Simulation summary

crystal, space group, measured, functional, remark, result
Sr3Ag7Ge4, C2/m, -, r²SCAN, -, cell volume per atom 21.7 Å^3/atom
tetragonal LuAg5F8, #82, -, r²SCAN + spin-orbit coupling, -, SOC-corrected r2SCAN band gap 1.07 eV
tetragonal NiRhIrPt, #99, -, r²SCAN, "metallic, and in good metals electrons carry most of the heat", bulk-to-shear modulus ratio 1.92; longitudinal acoustic velocity 5.21 km s⁻¹; transverse speed of sound 2.89 km s⁻¹; average sound velocity 3.22 km s⁻¹; Debye temperature (Θ_D) 403 K; minimum phonon thermal conductivity 1.1 W/m·K
tetragonal ScHfZr4Si4, #83, -, r²SCAN, -, calculated band-gap energy 0.00 eV
monoclinic KAl(SO4)2 (potassium aluminum sulfate), #12, KAl(SO4)2 (P321): volume = 12.72 Å³/atom (diffraction), r²SCAN, -, cell volume per atom 13.0 Å^3/atom
monoclinic K2CeCl8, #12, -, r²SCAN+rVV10 shifted to the HSE06 gap, -, n(0) 1.72; ε_inf 2.95; optical constant n at 589 nm 1.78; birefringence in the long-wavelength limit 0.234; birefringence Δn at 589 nm 0.270; reciprocal dispersive power 14
tetragonal Hf2Ni2AlBi, #122, -, r²SCAN, -, calculated minimum direct band gap 0.55 eV; calculated E_g^SOC 0.49 eV
tetragonal Sr2Al7Si, #115, -, r²SCAN, -, absorptive part ε_2 of the interband dielectric function averaged from 800 to 2500 nm 24